Simulation summary

DFT-LDA predicts that Au2Ti3W [No. 123] (remark: doubtful) has a highest spin magnetic moment among all atomic sites of 0.000 μ_B. PBEsol+D3(BJ) predicts that CuF3 [No. 12] ((001) biaxial strain, ε∥ = -2.4%, ε⊥ = 0) has a highest spin magnetic moment among all atomic sites of 1.010 μ_B. r2SCAN meta-GGA predicts that CsNdS2 [No. 194] has a highest spin magnetic moment among all atomic sites of 3.011 μ_B. r2SCAN meta-GGA gives Mn4S3Te [No. 8] (in the unit cell of Cd4S3Te) a highest spin magnetic moment among all atomic sites of 4.647 μ_B. r2SCAN meta-GGA predicts that F4Fe [No. 65] (-0.75% axial strain in the [100] direction) (remark: not the ground state) has a highest spin magnetic moment among all atomic sites of 3.190 μ_B. HSE06 hybrid DFT predicts that RuAlCl6 [R-3m] (+2% uniaxial strain along [0001]) (remark: not the ground state) has a highest spin magnetic moment among all atomic sites of 0.875 μ_B. HSE03 predicts that F2FeO2Sr2 [No. 139] has a highest spin magnetic moment among all atomic sites of 3.568 μ_B. MS1 predicts that Cs2NiBr5 [I4mm] has a highest spin magnetic moment among all atomic sites of 0.943 μ_B. SCAN gives HfO7Si2V [No. 5] (at 3 GPa) a highest spin magnetic moment among all atomic sites of 2.636 μ_B. r2SCAN meta-GGA gives AuFeO6Sr2 [No. 148] (remark: not the ground state) a highest spin magnetic moment among all atomic sites of 3.815 μ_B. HISS predicts that AgMnO2 [No. 12] (-2% isotropic strain within the (100) plane) (remark: not the ground state) has a highest spin magnetic moment among all atomic sites of 3.500 μ_B, a total energy per atom referenced to zero strain of 7.623 meV atom⁻¹ and an average in-plane stress (tensile positive) of -4.730 GPa. MGGAC gives CoO8S2Sr [No. 12] (in the unit cell of BaCoS2O8) a highest spin magnetic moment among all atomic sites of 2.801 μ_B. DD-r2SCANH gives MgNiO2 [No. 47] a highest spin magnetic moment among all atomic sites of 1.643 μ_B. OFR2 predicts that AuCoNa2O4 [No. 8] ((100) biaxial strain, ε∥ = +1.5%, ε⊥ = 0) has a highest spin magnetic moment among all atomic sites of 1.565 μ_B. r2SCAN meta-GGA predicts that MnMgC2O6 [R-3] has a highest spin magnetic moment among all atomic sites of 4.456 μ_B. PBEsol0 gives NiO4W [No. 13] ((001) biaxial strain, ε∥ = +2%, ε⊥ = 0) (remark: not the ground state) a highest spin magnetic moment among all atomic sites of 1.750 μ_B. Experiment gives NiO4W (P2/c) an ordered moment of 2.25 μB (for Ni, by neutron diffraction, on a single crystal). GGA-PBEsol gives MnTe [No. 119] a highest spin magnetic moment among all atomic sites of 3.908 μ_B. When MnTe (NiAs type, P63/mmc) is measured, the ordered moment is 5 μB (for Mn). CAM-B3LYP gives BaCoO8Si2Sr2 [No. 164] a highest spin magnetic moment among all atomic sites of 2.728 μ_B, a Voigt-Reuss-Hill Poisson ratio ν_VRH of 0.265, a polycrystalline P-wave velocity of 6.321 km/s, an aggregate shear-wave velocity VS of 3.572 km/s and a θD from the mean sound velocity of 499.2 K. HSE12s gives BiEu2Na3S6 [No. 12] a highest spin magnetic moment among all atomic sites of 5.940 μ_B. HSE06+D3(BJ) predicts that Br6Cu2Mo [No. 148] (-1.2% isotropic strain within the (0001) plane) has a highest spin magnetic moment among all atomic sites of 1.667 μ_B, a total energy per atom referenced to zero strain of 1.788 meV atom⁻¹ and an average in-plane stress (tensile positive) of -1.007 GPa. DSH gives NiO3Zr [No. 148] a highest spin magnetic moment among all atomic sites of 1.850 μ_B. GGA-PBEsol predicts that Li4IrO4 [C2/m] (remark: not the ground state) has a highest spin magnetic moment among all atomic sites of 1.302 μ_B. PBEsol+SOC predicts that CoCrLa2O6 [No. 148] has a highest spin magnetic moment among all atomic sites of 2.460 μ_B and a magnitude of the largest atomic orbital magnetic moment of 0.025 μ_B. r2SCAN meta-GGA predicts that KFeO6Cl [P312] has a highest spin magnetic moment among all atomic sites of 1.683 μ_B.